Task: estimate the MACE-MPA-0 (machine-learned potential) result for orthorhombic Al₄CO₄ [No. 36] (+1.5% strain applied along the [001] axis).
Answer: cell volume per atom 12.7 A^3/atom
Experimentally, unstrained Al4CO4 (Cmc21) has a volume of 12.46 Å³/atom (diffraction).

Task: estimate the MS2 result for hexagonal NbP₂ [No. 191].
Answer: cell volume per atom 14.7 A^3/atom

Task: estimate the PET-OMat-S (machine-learned potential) result for orthorhombic Fe₄O₅ [No. 63] (remark: not the ground state).
Answer: cell volume per atom 10.5 A^3/atom
Experimentally, it has a volume of 9.94 Å³/atom (diffraction).

Task: estimate the r²SCAN result for triclinic HfZr₂CrC₄ [No. 2] (C2/m-ordered).
Answer: cell volume per atom 11.9 A^3/atom

Q: What does BEEF-vdW give for hexagonal close-packed Ru?
A: The cell volume per atom is 13.9 A^3/atom.
In experiments on it, the volume is 13.57 Å³/atom (diffraction).

Task: estimate the MACE-MPA-0 (machine-learned potential) result for tetragonal WGeO₄ [No. 113].
Answer: cell volume per atom 11.0 A^3/atom

Task: estimate the PET-OMat-S (machine-learned potential) result for tetragonal Sc₅Cu₄Al [No. 123] (+4.5% strain applied along the [100] axis).
Answer: cell volume per atom 17.8 A^3/atom

Q: What does rev-vdW-DF2 give for trigonal Nb₃MoSe₂Te₆ [No. 156] (-1% strain applied along the [11̄00] axis)?
A: The cell volume per atom is 24.9 A^3/atom.